First-principles data

Q: What does DFT (r2SCAN) give for Na3GdO3 [Pmmm]?
A: The volume is 15.4 Å³/atom.

Q: What does r2SCAN+U give for NaV4O8 [Pm]?
A: The theoretical least direct gap is 0.38 eV.

Task: estimate the DFT (r2SCAN) result for La2Mg3N4 [P-3m1].
Answer: theoretical band gap 1.42 eV

Task: estimate the hybrid DFT (HSE06) result for LiSr6Lu17O32 [Pm].
Answer: density 8.68 g/cm³ and energy above competing phases 38 meV/atom

Q: What does DFT (r2SCAN) give for BaB2C6 [P6/mmm]?
A: The volume is 13.5 Å³/atom.

Q: What does HSEsol give for Cs2SnI2Cl2 [Fmm2]?
A: The net moment is 0.00 μB/atom.

Q: What does r2SCAN+U fit to orders, Monte Carlo give for He2CoFeF6 [P2/m]?
A: The Néel temperature by the fit to orders is 549 K.

Task: estimate the r2SCAN+rVV10 result for Li4CrReO6 [C2].
Answer: theoretical band gap 0.26 eV

Q: What does hybrid DFT (HSE06) give for Tl3NbS4 [I-43m]?
A: The theoretical band gap is 3.13 eV.
In experiments on it, the band gap is 2.58 eV.

Q: What does DFT (r2SCAN) give for Nb2Ir2GaSb [I-42d]?
A: The volume is 19.0 Å³/atom.

Task: estimate the DFT (r2SCAN) result for Tm2Si2O7 [C2/m].
Answer: volume 12.6 Å³/atom
Experiment gives it a volume of 12.69 Å³/atom (293 K, diffraction).

Task: estimate the DFT (PBE) result for Li4OBr2 [I4/mmm].
Answer: net moment 0.00 μB/atom

Q: What does G₀W₀@HSE06 give for K2PdF4 [P4/mmm]?
A: The least direct gap by G0W0 from HSE06 is 6.16 eV and the excess of the least direct gap over the band gap by G0W0 from HSE06 is 0.12 eV.

Q: What does DFT (r2SCAN) give for Rb2HgF4 [P4/mmm]?
A: The volume is 18.2 Å³/atom.

Task: estimate the r2SCANh result for CsHTeO3 [P1].
Answer: theoretical band gap 4.88 eV

Task: estimate the DFT (r2SCAN) result for ZnAl2S4 [P3m1].
Answer: net moment 0.00 μB/atom

Q: What does r2SCAN+U+rVV10 give for CoO2 [I-42d]?
A: The net moment is 0.00 μB/atom.

Task: estimate the r2SCAN+rVV10 result for AcC9 [P-3m1].
Answer: net moment 0.00 μB/atom

Task: estimate the DFT (r2SCAN) result for PSOF7 [P1].
Answer: theoretical least direct gap 6.31 eV

Q: What does DFT (PBE) give for SrCeN2 [R-3m]?
A: The shear modulus is 59.8 GPa and the Young's modulus is 153 GPa.

Q: What does DFT (r2SCAN) give for Mn3Ni2PtAs3 [I-4m2]?
A: The shear modulus is 39 GPa and the Young's modulus is 107 GPa.

Task: estimate the DFT (r2SCAN) result for CsAcMgTe3 [Cmcm].
Answer: net moment 0.00 μB/atom

Q: What does the learned potential PET-OMATPES, at its own relaxed structure and not DFT's give for Tl3Fe3As2O9 [P321]?
A: The volume in a learned potential, at its own relaxed structure is 16.28 Å³ per atom, the formation energy in a learned potential, at its own relaxed structures is -1.217 eV per atom and the energy above rivals in a learned potential, at its own relaxed structures is 80 meV per atom.

Q: What does the learned potential PET-OMATPES, at its own relaxed structure and not DFT's give for SrMnIrO6 [P-31c]?
A: The volume in a learned potential, at its own relaxed structure is 13.32 Å³ per atom, the formation energy in a learned potential, at its own relaxed structures is -1.757 eV per atom and the energy above rivals in a learned potential, at its own relaxed structures is -9 meV per atom.

Q: What does DFT (r2SCAN) give for EuMnB4 [Cmmm]?
A: The shear modulus is 168 GPa and the Young's modulus is 375 GPa.

Q: What does r2SCAN+rVV10 give for Sr3Ga2F8 [I4/mmm]?
A: The density is 4.37 g/cm³ and the cohesive energy is 4.92 eV/atom.

Q: What does r2SCAN+rVV10 give for Cs2TaOI5 [I4mm]?
A: The electron mass in the lightest direction is 0.71 mₑ, the electron mass in the heaviest direction is 14.73 mₑ, the density-of-states mass of the electrons is 1.65 mₑ, the electrons' distance to the next band at their edge is 2.19 eV, the electrons' least distance to the next band, among the states near their edge is 1.78 eV and the hole mass in the lightest direction is 0.75 mₑ.

Task: estimate the DFT (PBE) result for VMo2N3 [Pmn21].
Answer: density 8.22 g/cm³, energy above competing phases 5 meV/atom, cohesive energy 6.29 eV/atom and states at Fermi level 0.33 per eV per atom

Task: estimate the DFT (r2SCAN) result for KY2FeS5 [P3m1].
Answer: net moment 0.00 μB/atom

Task: estimate the hybrid DFT (HSE06) result for K2MoCl6 [I4/mmm].
Answer: theoretical least direct gap 1.47 eV

Task: estimate the PBEsol+DMFT at 600 K with a fixed double counting result for V3SbH4 [P4/mmm] (double counting: fixed, kelvin: 600).
Answer: magnetic ions' share of the states at the poorer edge of the gap by DMFT, taken as 0 if there is no gap or a wide band sets it 0.0 %

Task: estimate the DFT (r2SCAN) result for Mg2Cu3Si-type Mn2Co3Ge.
Answer: magnetisation μ0M in r2SCAN 1.95 T